Compound; Space group; Case; Method; Remark; Result; expt.
ordered In0.5Ga0.5N; P3m1; +3% biaxial strain in (11-20), no Poisson relaxation; optB88-vdW; -; calculated band gap 0.00 eV; In0.5Ga0.5N (alloy, wurtzite, P63mc): band gap 1.75 eV (film, 295 K, optical absorption)
ordered Ga0.5Al0.5P; R3m; ε_biax = +2% in the (11-20) plane; PBE; -; "hole mass (harmonic mean over directions) 0.273 m_e; energy relative to the unstrained cell 8.599 meV/atom; mean in-plane stress, positive in tension 3.306 GPa"; -
BiAsTa2O4S4; -; sheet, on the lattice of BiPTa2O4S4; PBEsol; doubtful; electron affinity 4.07 eV; -
orthorhombic tridymite (SiO2); C2221; +2% biaxial strain in (001), no Poisson relaxation; PBE; without LO-TO splitting; top optical phonon 1215 cm⁻¹; unstrained SiO2 (rutile (stishovite), P42/mnm): highest zone-centre phonon 967 cm⁻¹ (Raman scattering)
Hg8SSe3Te4; C2/m; -; PET-MAD-S 1.6 (machine-learned potential); -; volume 25.8 Å³ per atom; -
Hf3TiC4; Pmmm; -; PBEsol; -; volume 11.7 Å³ per atom; -
Sr2TiNbO6; P4/mmm; -; rVV10; doubtful: it includes the strain energy of another functional's geometry; energy of formation -3.20 eV per atom; -
PbCdI4; R-3m; -; HSE06; -; calculated smallest direct gap 3.015 eV; -
FeYAsS; P4/nmm; ferromagnetic; PW91; -; "density of states within about 0.4 eV of the Fermi level 0.597 states/eV per atom; spin polarisation near the Fermi level -52.96 %; largest spin moment on one atom 1.812 μB"; -
SnSi2O6; C2; ε_[001] = +1%, uniaxial; PBEsol; doubtful; hole mass (harmonic mean over directions) 3.247 m_e; -
BaSrHfPbO6; P42/mmc; -; MACE-MPA-0 (machine-learned potential); -; lowest optical phonon at the zone centre (negative if imaginary) -158.8 cm⁻¹; -
Fe3CoPt3Ni5; Pmm2; -; PBE; -; "density of states within about 0.4 eV of the Fermi level 0.877 states/eV per atom; spin polarisation near the Fermi level -53.32 %; largest spin moment on one atom 3.002 μB"; -
NaCuH2O2; C2; -; PBEsol; -; energy of formation -0.99 eV per atom; -
GaYN2; P3m1; -; MACE-MPA-0 (machine-learned potential); -; "elastic constant C44 41.47 GPa; Poisson's ratio (Hill average) 0.337; longitudinal speed of sound in a polycrystal 5.324 km/s; transverse speed of sound in a polycrystal 2.643 km/s; elastic Debye temperature 355.4 K"; -
CaMnO2; C2/m; -0.8% biaxial strain in the (001) plane; rigid-ion Morse (force field); -; volume 12.2 Å³ per atom; -
TiBiFe2O6; R3; -; PBE; -; "density of states within about 0.2 eV of the Fermi level 0.743 states/eV per atom; spin polarisation near the Fermi level 23.56 %; largest spin moment on one atom 3.377 μB"; -
ordered PbHf0.5Ti0.5O3; P4mm; -; PBE; -; calculated band gap 2.41 eV; -
ZrSn4S8Se2; P3m1; -; r2SCAN+rVV10; -; hole mass (harmonic mean over directions) 0.604 m_e; -
InGaPAs; P3m1; -2.4% biaxial strain in the (0001) plane; PBEsol; -; "lattice constant a 3.959 Å; lattice constant c 6.822 Å; density 5.209 g/cm³; mean distance to the nearest neighbour 2.445 Å; shortest distance from As to its first shell of neighbours 2.441 Å; longest distance from As to its first shell of neighbours 2.539 Å"; -
LaLuAl2O6; P-3m1; -; MACE-MPA-0+D3(BJ) (machine-learned potential); -; lowest optical phonon at the zone centre (negative if imaginary) 85.83 cm⁻¹; -
ordered CdSe0.2Te0.8; R3m; -; TPSS; -; calculated smallest direct gap 0.643 eV; CdSe0.2Te0.8 (alloy, F-43m): band gap 1.43 eV (photoluminescence)
VRuO3; R32; -; SevenNet-l3i5 (machine-learned potential); "doubtful: it relaxed to a cell whose proportions differ from the given one's by over 8%; without LO-TO splitting"; top optical phonon 565 cm⁻¹; -
SnSi3O8; Immm; -3% biaxial strain in the (001) plane, other dimensions held; PBE; -; mean electron mass 0.38 electron masses; -
Bi3SbTe6; R3m; -; PBE+D3(BJ); -; "lattice constant a 4.359 Å; lattice constant c 60.32 Å; density 7.601 g/cm³; mean distance to the nearest neighbour 3.083 Å"; -
Cu2Cd2N; P4/mmm; P = 3 GPa; PBEsol; -; calculated band gap 0.00 eV; -
ZrO2; Pca21; -; SevenNet-0 (machine-learned potential); -; volume 11.8 Å³ per atom; volume 11.28 Å³/atom (diffraction)
GeTiO4; Cmmm; -; HSE06; -; calculated band gap 2.91 eV; -
AuC6; P6/mmm; -; GFN1-xTB (tight binding); doubtful: it relaxed to a cell whose proportions differ from the given one's by over 8%; volume 13.6 Å³ per atom; -
Ni2AgCu3; Pm; ε_biax = +2.4% in the (001) plane; PET-OMat-S (machine-learned potential); -; "energy relative to the unstrained cell 11.41 meV/atom; mean in-plane stress, positive in tension 5.782 GPa"; -
CuGaSeTe; P-3m1; -; LDA; -; energy of formation 0.02 eV per atom; -
ordered Mn3Al0.5Ga0.5C; Fm-3m; ε_[111] = -0.8%, uniaxial; CHGNet 0.3.0 (machine-learned potential); -; volume 11.0 Å³ per atom; -
WMo2N3; P-3m1; +3% biaxial strain in (0001), no Poisson relaxation; PBEsol; -; "mean distance to the nearest neighbour 2.194 Å; shortest distance from N to its first shell of neighbours 2.190 Å; longest distance from N to its first shell of neighbours 2.223 Å"; -